Calculated properties

According to B3LYP, MgHgCl4 in P-4m2, no. 115 (2 GPa) has a calculated VBM–CBM gap of 3.64 eV.
At the DFT (LDA) level, Si2CO6 in C2 (-1.5% biaxial strain in the (001) plane, other dimensions held) shows a calculated VBM–CBM gap of 6.40 eV.
According to PBE0@PBE, a 2D sheet of SnPt2S2Te3Se (uniaxial ε = +1.2% along the shortest lattice translation) has a calculated VBM–CBM gap of 2.37 eV.
At the SCAN level, ZrTiN2 in P4/mmm, no. 123 (+1% isotropic strain within the (110) plane) shows a calculated VBM–CBM gap of 0.00 eV.
At the DFT (LDA) level, TaTiN2 in P4/mmm, no. 123 shows a calculated VBM–CBM gap of 0.00 eV.
According to DFT-PBE, LaAlO3 in I4/mcm has a calculated VBM–CBM gap of 3.57 eV. When LaAlO3 (perovskite, R-3c) is measured, the band gap is 5.6 eV.
According to HSE06@PBE, PbFCl-type lanthanum oxide chloride (-3% isotropic strain within the (001) plane) has a calculated VBM–CBM gap of 6.12 eV.
According to DFT-PBEsol, Ni3Fe in P-6m2, no. 187 has a calculated VBM–CBM gap of 0.00 eV.
At the DFT-r2SCAN level, KGeAsCl2 in P-6m2, no. 187 (1.5 GPa) shows a calculated VBM–CBM gap of 0.00 eV.
According to HSE03, SnPbGe2Se4 in Pm (+2.25% biaxial strain in the (001) plane) has a calculated VBM–CBM gap of 1.05 eV.
According to PW91, Ba2SrZr3O9 in Amm2, no. 38 (lattice parameters set to Ba2SrTi3O9 values) has a calculated VBM–CBM gap of 3.48 eV.
At the r²SCANh level, Y4Sb2Se3 in P-43m, no. 215 shows a calculated VBM–CBM gap of 0.59 eV.
According to DFT-HSE06, LuVO3 in Pm-3m has a calculated VBM–CBM gap of 0.00 eV.
According to GLLB-SC, Zn2SeTe in R3m, no. 160 (uniaxial strain ε = +3% along [0001]) has a calculated VBM–CBM gap of 0.93 eV. Experiment gives unstrained ZnSe0.5Te0.5 (alloy, F-43m) a band gap of 2.12 eV.
According to DFT-HSE06, MgTiS3 in P1 has a calculated VBM–CBM gap of 0.95 eV.
According to DFT-HSE06, SrTiN2 in P4/nmm, no. 129 (15 GPa) has a calculated VBM–CBM gap of 1.71 eV. Measurements on SrTiN2 (P4/nmm) at ambient pressure find a band gap of 1.63 eV (polycrystal, optical absorption edge).